crystal & space group & system & experiment & theory & remark & calculated E$_g$ [eV] \\
\hline
U-Pd-Ga compound U$_3$Pd$_3$Ga$_8$ & C2/m, no. 12 & - & - & r2SCAN & - & 0.00 \\
rubidium samarium oxide (RbSmO$_2$) & R$\bar{3}$m, no. 166 & - & - & r²SCAN+rVV10 & 4f levels left out & 3.90 \\
CdP$_8$Te & P2, no. 3 & - & - & r²SCAN+rVV10 & - & 0.19 \\
indium gallium phosphide (In$_3$GaP$_4$) & P$\bar{4}$3m, no. 215 & - & In0.75Ga0.25P (P63mc): band gap = 1.6 eV (nanostructure, 10 K, photoluminescence assigned to band-to-band emission) & an optimally tuned hybrid with spin-orbit coupling & - & 1.54 \\
Li2CdSnS4 & Pmn21 & - & band gap = 3.26 eV (orthorhombic) & DD-r²SCANH with spin-orbit coupling & - & 3.78 \\
AcCl$_2$F & C2/m, no. 12 & - & - & HSE06 & - & 6.22 \\
CsZn2AlTe4 & Cmc21 & - & - & HSE06 & - & 1.50 \\
Cs2HfO3 & Cmcm & - & - & DD-r²SCANH with spin-orbit coupling & - & 7.00 \\
CrSnO4 & C2/m & - & - & r²SCAN+U & - & 0.33 \\
KB5O7(OH)2·H2O & P21/c & - & - & r²SCAN+rVV10 & - & 6.84 \\
lithium lanthanum antimonide (Li$_3$LaSb$_2$) & P$\bar{3}$m1, no. 164 & - & - & HSE06 & - & 0.44 \\
rubidium potassium iron oxide (RbKFe$_4$O$_8$) & P312, no. 149 & - & - & r²SCAN+U & - & 0.30 \\
PNHBr5 & Cm & - & - & r²SCAN+D4 & - & 2.39 \\
Al$_2$S$_2$Se & C2/m, no. 12 & - & - & HSE06 & - & 2.04 \\
niobium nitride (Nb$_2$N$_3$) & Pnma, no. 62 & - & - & PBEsol & - & 0.00 \\
lithium magnesium silver carbide (LiMgAgC$_4$) & P2/c, no. 13 & - & - & r2SCAN & - & 2.67 \\
zirconium iron phosphide (ZrFe$_2$P$_2$) & Pnma, no. 62 & non-spin-polarized & - & r2SCAN & - & 0.31 \\
As$_2$Cs$_2$Si & Ibam, no. 72 & - & - & HSE06 & - & 1.78 \\
Lu$_2$NaPS$_2$ & R$\bar{3}$m, no. 166 & - & - & DD-r²SCANH with spin-orbit coupling & - & 1.54 \\
lithium scandium bromide (LiScBr$_4$) & P2/c, no. 13 & - & - & r²SCAN+rVV10 & - & 3.18 \\
cesium lutetium oxide (Cs$_3$LuO$_3$) & C2/m, no. 12 & - & - & HSE06 & - & 3.79 \\
Be$_2$BrF$_3$ & P2$_1$, no. 4 & - & - & r2SCAN & - & 6.34 \\
otavite (CCdO$_3$) & - & - & - & PBE0 & - & 5.43 \\
titanium ruthenium rhodium boride (Ti$_2$Ru$_2$Rh$_4$B) & Imm2, no. 44 & - & - & r2SCAN & - & 0.00 \\
CaCu2F8 & I422 & - & - & HSE06 & - & 3.85 \\
barium magnesium fluoride (Ba$_2$MgF$_6$) & I4/mmm, no. 139 & - & - & r²SCAN0 & - & 10.23 \\
calcium manganese oxide (CaMnO$_2$) & C2/c, no. 15 & - & - & r²SCAN+U & - & 3.00 \\
cesium gold scandium bromide (Cs$_2$AuScBr$_6$) & I4/mmm, no. 139 & - & - & HSE06 & - & 2.81 \\
CsAuCl3 & I-42m & no spin & - & r²SCAN+rVV10 & - & 1.86 \\
lutetium tantalum oxide (LuTaO$_4$) & P2$_1$/c, no. 14 & - & - & GW (G₀W₀@r²SCAN) & - & 5.67 \\
KP$_2$S$_7$Sc & C2, no. 5 & - & - & HSEsol & - & 3.12 \\
chromium vanadium oxide (CrVO$_3$) & R3c, no. 161 & - & - & r²SCAN+rVV10 & - & 0.21 \\